According to DFT (PBEsol), rock-salt TiN (Fm-3m) has a volume of 9.3 Å³ per atom. In the lab, TiN (Fm-3m) shows a volume of 9.49 Å³/atom (diffraction). At the GFN1-xTB (tight binding) level, AlInGa4PAs5 (Pmm2) shows a bulk modulus of 62 GPa. At the WC level, Ag<sub>3</sub>Pt (Pm-3m) (+1% uniaxial strain along [001]) (remark: without LO-TO splitting) shows a highest zone-center phonon of 193 cm⁻¹. According to DFT (PBEsol), ScAl4N5 (I-4m2) has a lowest optical phonon at the zone centre (negative if imaginary) of 142.4 cm⁻¹. At the SevenNet-l3i5 (machine-learned potential) level, SrBaCl<sub>4</sub> (R-3m) shows an elastic constant C44 of 14.02 GPa, a Poisson's ratio (Hill average) of 0.357, a longitudinal speed of sound in a polycrystal of 3.676 km/s, a transverse speed of sound in a polycrystal of 1.734 km/s and an elastic Debye temperature of 183.9 K. According to DFT (LDA), Sc4Y3N7 (Immm) has a calculated band gap of 0.00 eV. According to PET-OMat-S (machine-learned potential), PbCoFeMo (F-43m) has a longitudinal speed of sound in a polycrystal of 4.020 km/s, a transverse speed of sound in a polycrystal of 1.638 km/s and an elastic Debye temperature of 224.0 K. At the r2SCAN+SOC level, Ga<sub>4</sub>Zn<sub>2</sub>YCa (Amm2) (on the lattice of CaYAu2Ga4) shows a density of states within about 0.2 eV of the Fermi level of 0.325 states/eV per atom. At the r2SCAN+rVV10 level, ZrSn3S7Se (P3m1) shows a lattice constant a of 3.685 Å, a lattice constant c of 23.87 Å, a density of 4.441 g/cm³ and a mean distance to the nearest neighbour of 2.584 Å. At the DFT (r2SCAN) level, Pb2BeS3 (Immm) shows a density of states within about 0.2 eV of the Fermi level of 0.077 states/eV per atom. According to DFT (r2SCAN), La3CuAl3Ge2 (P-62m) has a calculated band gap of 0.00 eV. At the DFT (LDA) level, SnCdAg<sub>2</sub>SSe<sub>3</sub> (Cm) (remark: doubtful: it includes the strain energy of another functional's geometry) shows a formation energy of -0.27 eV per atom.